First-principles data

crystal	space group	case	functional	remark	result	measured
TaNbP2	Pc	S substituting for P (next to 4 Nb and 2 Ta), 6.25% S	r2SCAN	-	cell parameter a 4.708 angstrom; unit-cell edge length b 9.417 angstrom; lattice parameter c 6.176 angstrom; ⟨d⟩ from the doped site to its 6 NNs 2.539 angstrom; change in cell volume per atom -0.218 %	-
Ti3GaC	R-3m	-	r2SCAN	-	cell parameter a 5.864 angstrom; lattice parameter c 7.180 angstrom	-
In7P5Sb2	Cm	In-site Zn (site 6 of 7), substitution level 1/21	r2SCAN	-	cell parameter a 7.379 angstrom; unit-cell edge length b 4.262 angstrom; lattice parameter c 24.91 angstrom; ⟨d⟩ from the doped site to its 4 NNs 2.507 angstrom; change in cell volume per atom -1.655 %	-
CdPb3S6Sn2	P-1	-	PBEsol	-	cell parameter a 4.099 angstrom; unit-cell edge length b 8.193 angstrom; lattice parameter c 9.136 angstrom	-
LiCd2InTe4	I-42m	-	r2SCAN	-	cell parameter a 6.556 angstrom; lattice parameter c 12.79 angstrom	-
MoPd5	P-62m	-	r2SCAN	-	cell parameter a 4.807 angstrom; lattice parameter c 4.467 angstrom; ρ_calc 11.67 g cm⁻³; mean nearest-neighbour (NN) spacing 2.739 angstrom; minimum interatomic distance 2.728 angstrom	-
Mo2NbS8V	Cm	-	rVV10	-	cell parameter a 25.01 angstrom; unit-cell edge length b 3.259 angstrom; lattice parameter c 5.657 angstrom	-
AuCa4Mg	F-43m	Mg-site Ag, substitution level 1/4	r2SCAN	-	cell parameter a 14.54 angstrom; ⟨d⟩ from the doped site to its 12 NNs 3.481 angstrom; change in cell volume per atom -1.949 %	-
MnNi3S4	P-43m	S-site Se, substitution level 1/16	r2SCAN	-	cell parameter a 5.120 angstrom; ⟨d⟩ from the doped site to its 4 NNs 2.307 angstrom; change in cell volume per atom 0.756 %	-
IrNb	P4/mmm	-	r2SCAN	-	cell parameter a 2.861 angstrom; lattice parameter c 3.871 angstrom	a = 2.85, c = 3.861 Å (diffraction)
FeNa2O4Tl	P2/m	Tl-site Al, substitution level 1/4	r2SCAN	-	cell parameter a 5.441 angstrom; unit-cell edge length b 3.153 angstrom; lattice parameter c 5.691 angstrom; ⟨d⟩ from the doped site to its 6 NNs 1.974 angstrom; change in cell volume per atom -4.079 %	-
Al2SSe2	I41md	-	r2SCAN	-	cell parameter a 6.987 angstrom; lattice parameter c 11.22 angstrom	-
Al3GaY2Zn4	P-4m2	-	r2SCAN	-	cell parameter a 4.105 angstrom; lattice parameter c 10.79 angstrom	-
LaFe	R-3m	-	PBEsol	-	cell parameter a 3.941 angstrom; lattice parameter c 21.20 angstrom	-
Cu8MgY3	Cm	Cu-site Au (site 3 of 4), substitution level 1/24	r2SCAN	-	cell parameter a 8.936 angstrom; unit-cell edge length b 5.171 angstrom; lattice parameter c 8.987 angstrom; ⟨d⟩ from the doped site to its 12 NNs 2.863 angstrom; change in cell volume per atom 1.127 %	-
Cu3Au-type CrPt3	-	Pt-site Cd, substitution level 1/24	r2SCAN	-	cell parameter a 3.906 angstrom; ⟨d⟩ from the doped site to its 12 NNs 2.786 angstrom; change in cell volume per atom 0.896 %	-
B8 aluminum phosphide	-	-	r2SCAN	-	cell parameter a 3.600 angstrom; lattice parameter c 5.699 angstrom	-
Ni4Cu3Al7	Amm2	-	r2SCAN	-	cell parameter a 2.907 angstrom; unit-cell edge length b 4.093 angstrom; lattice parameter c 28.69 angstrom	-
AlMg4Sn	P4/mmm	-	r2SCAN	-	cell parameter a 4.710 angstrom; lattice parameter c 6.740 angstrom; ρ_calc 2.698 g cm⁻³; mean nearest-neighbour (NN) spacing 2.876 angstrom; minimum interatomic distance 2.866 angstrom	-
AlLu2O6Sc	R3	Sc-site Pb, substitution level 1/4	HSE06	-	cell parameter a 5.362 angstrom; lattice parameter c 15.63 angstrom; ⟨d⟩ from the doped site to its 6 NNs 2.298 angstrom; change in cell volume per atom 1.899 %	-
ZrSnS4	Pmc21	-	HSE06+D3	-	cell parameter a 3.642 angstrom; unit-cell edge length b 6.397 angstrom; lattice parameter c 12.18 angstrom; ρ_calc 3.957 g cm⁻³; mean nearest-neighbour (NN) spacing 2.544 angstrom; mean interlayer spacing ⟨d⟩ 6.091 angstrom	-
S2Se2SnW	Cm	-	r²SCAN+rVV10	-	cell parameter a 12.57 angstrom; unit-cell edge length b 3.381 angstrom; lattice parameter c 6.475 angstrom; ρ_calc 6.451 g cm⁻³; mean nearest-neighbour (NN) spacing 2.485 angstrom; lattice parameter β (conventional cell) 101.0 deg	-
Cu2LiSe4Ta	P-42m	-	PBEsol	-	cell parameter a 5.598 angstrom; lattice parameter c 6.187 angstrom; ρ_calc 5.403 g cm⁻³; mean nearest-neighbour (NN) spacing 2.450 angstrom; mean Se–neighbor distance (4 nearest neighbors) 2.472 angstrom	-
AlMg5Pd	P4/mmm	Mg-site Sn (14-fold site), substitution level 1/20	r2SCAN	-	cell parameter a 4.501 angstrom; lattice parameter c 7.079 angstrom; ⟨d⟩ from the doped site to its 14 NNs 3.176 angstrom; change in cell volume per atom 0.677 %	-
AuBBa2Pd6	R-3m	-	r2SCAN	-	cell parameter a 5.895 angstrom; lattice parameter c 19.97 angstrom	-
Cl6HgMnRb2	I4/mmm	Cl-site Br, substitution level 1/18	PBEsol	not the ground state	cell parameter a 7.259 angstrom; lattice parameter c 10.21 angstrom; ⟨d⟩ from the doped site to its 2 NNs 2.647 angstrom; change in cell volume per atom 1.201 %	-
Ga3AlPSb3	Amm2	-	r2SCAN	-	cell parameter a 4.216 angstrom; unit-cell edge length b 8.456 angstrom; lattice parameter c 11.94 angstrom	-
Au3Ca2Pd2	C2/m	-	r2SCAN	-	cell parameter a 9.760 angstrom; unit-cell edge length b 4.479 angstrom; lattice parameter c 7.012 angstrom; ρ_calc 10.36 g cm⁻³; mean nearest-neighbour (NN) spacing 2.754 angstrom; lattice parameter β (conventional cell) 112.4 deg	-
C11b PdTi2	-	-	r2SCAN	-	cell parameter a 3.101 angstrom; lattice parameter c 9.938 angstrom	a = 3.095 Å (MoSi2 type)
GaRhSb	F-43m	-	r2SCAN	-	cell parameter a 6.125 angstrom	-
NiRu4Zr5	P4/mmm	-	r2SCAN	-	cell parameter a 3.246 angstrom; lattice parameter c 16.25 angstrom; ρ_calc 8.915 g cm⁻³; mean nearest-neighbour (NN) spacing 2.808 angstrom; minimum interatomic distance 2.784 angstrom	-
chalcopyrite copper indium diselenide	-	In-site W, substitution level 1/10	r2SCAN	-	cell parameter a 5.781 angstrom; lattice parameter c 11.67 angstrom; ⟨d⟩ from the doped site to its 4 NNs 2.438 angstrom; change in cell volume per atom -0.752 %	-